First-principles data

At the PBE+D3(BJ) level, ScSbSeTe2 (P21/m, #11) shows a theoretical E_g^dir of 0.718 eV.
At the MACE-MPA-0 (machine-learned potential) level, BaSrTiSnO6 (P42/mmc) shows a highest zone-center phonon frequency of the computed cell of 742.5 1/cm.
At the r2SCAN meta-GGA level, Zr3TiO6Se2 (Pm) shows a shortest center-to-vertex distance in the Ti coordination polyhedron of 1.906 angstrom and a longest Ti bond length in the first coordination shell of 2.068 angstrom.
According to SevenNet-l3i5 (machine-learned potential), Ta4Co6RhCu (Cm) (at 1.5 GPa) has a volume per atom of 13 Å^3/atom.
According to DFT (PBE), ordered Cd0.5Zn0.5Se (R3m, #160) has an E_form of -0.6 eV/atom.
At the DFT-LDA level, tetrataenite (NiFe) (+3% biaxial strain parallel to (110), zero out-of-plane strain) shows a theoretical band gap of 0.0 eV.
At the MACE-MPA-0 (machine-learned potential) level, Ti3Ta3Al2C4 (P-3m1, #164) (-0.8% equibiaxial strain in (11-20)) shows a strain energy per atom of 2.113 meV/atom and a mean in-plane normal stress in the tension-positive convention of -3.322 GPa.
According to DFT (PBE), HfSnO4 (R-3m, #166) has a theoretical E_g^dir of 2.778 eV.
According to HSE06@PBE, Si5GeN8 (Pm) (-3% uniaxial strain along [100]) has a theoretical E_g^dir of 5.609 eV.
At the DFT-LDA level, HfZrMoN3 (P3m1) (+1.2% biaxial strain in the (0001) plane) shows a volume per atom of 11 Å^3/atom.
According to r2SCAN meta-GGA, ordered Si0.5Ge0.5 (P63/mmc, #194) (at p = 4 GPa) has a volume per atom of 17 Å^3/atom.
As measured, BaZrO3 (Pm-3m) has a band gap of 5.33 eV (cubic perovskite). According to HSEsol, cubic BaZrO3 (Pm-3m) has a theoretical band gap of 4.6 eV.
In the lab, NbN (Fm-3m) shows a volume of 10.57 Å³/atom (diffraction). According to AM05, NbN (Fm-3m, #225) has a volume per atom of 11 Å^3/atom.
According to PET-OMat-S (machine-learned potential), Zr3VC4 (Pm-3m, #221) (+2% biaxial strain parallel to (110), zero out-of-plane strain) has a strain energy per atom of 15.71 meV/atom and a mean in-plane normal stress in the tension-positive convention of 9.985 GPa.
At the GW (G₀W₀@PBE) level, antifluorite K2Se (+1.5% equibiaxial strain in (001)) shows a theoretical band gap of 3.8 eV.
At the DFT (PBE) level, Zn2SSe (P3m1) shows a theoretical E_g^dir of 1.585 eV.
At the r2SCAN meta-GGA level, LiSn2As2 (R-3m, #166) shows a density of states within about 0.2 eV of the Fermi energy of 0.294 states/eV per atom.
According to PBE0@PBE, Al12Sb3PAs8 (Cm, #8) (+0.5% equibiaxial strain in (001)) has a theoretical band gap of 2.6 eV.
According to DFT (PBE), Cd2AsCl (P3m1, #156) (-1% equibiaxial strain in (0001)) has an out-of-plane strain ε_⊥ for the (0001) orientation of 1.041 %.
At the DFT-LDA level, a 2D slab of VS2 (-0.75% uniaxial strain along the shortest lattice vector) shows a magnetic moment of 0.0 μB per atom.
At the r2SCAN meta-GGA level, In4GaAs3N8 (P3m1, #156) shows a volume per atom of 15 Å^3/atom.
According to HSE06@PBE, LiCd5O3F5 (R3m, #160) (+1% equibiaxial strain in (0001)) has a theoretical E_g^dir of 2.323 eV.
According to rVV10, TiVSi2 (Cmmm, #65) has a DOS(E_F) of 0.654 states/eV per atom.
According to DFT (PBEsol), MnCoPd3Pt3 (P-4m2, #115) has a volume per atom of 14 Å^3/atom.